Computed values

When Si3N4 (amorphous) is measured, the band gap is 5.0 eV (approximate value). When β-silicon nitride is calculated with PBE+D3(BJ), the theoretical band gap is 4.31 eV.
In the lab, H4CoO2Cl2 (C2/m) shows an ordered moment of 3.3 μB (for Co, roughly, in a ferrimagnetic phase that a magnetic field induces, by neutron diffraction, on a single crystal). We ran r2SCAN meta-GGA on H4CoO2Cl2 in #12 and found that its maximum site-projected spin moment is 2.664 Bohr magnetons.
When cubic perovskite lead titanium oxide is calculated with DFT (PBEsol), the softest optical mode frequency at q = 0 (negative if unstable) is -150.1 cm^-1.
When TaMo3S8 in #187 ((0001) biaxial strain, ε = -1%) is calculated with GFN1-xTB (tight binding) (remark: doubtful: it relaxed to a cell whose proportions differ from the given one's by over 8%), the volume per atom is 17.3 A^3/atom.
We ran DFT (PBE) on Ti4NiCu3Al4 in #6 and found that its theoretical band gap is 0.00 eV.
We ran DFT-LDA on ScPbPCl2 in #187 (remark: without LO-TO splitting) and found that its highest-frequency Γ mode without LO–TO splitting is 419 cm^-1.
When YGa3 in #221 is calculated with PET-OMat-S (machine-learned potential), the polycrystalline P-wave velocity is 4.065 km s⁻¹, the shear sound speed (polycrystalline) is 2.268 km s⁻¹ and the Debye temperature from elastic constants is 278.0 K.
We ran DFT-LDA on Li2InHg in Fm-3m (at 2 GPa) and found that its N(E) within ~0.2 eV of EF is 0.264 states/eV per atom, its shear modulus (VRH average) is 36.38 GPa, its Young's modulus (Voigt–Reuss–Hill average) is 91.62 GPa, its c11 is 85.71 GPa, its c12 is 52.30 GPa and its c44 is 60.82 GPa.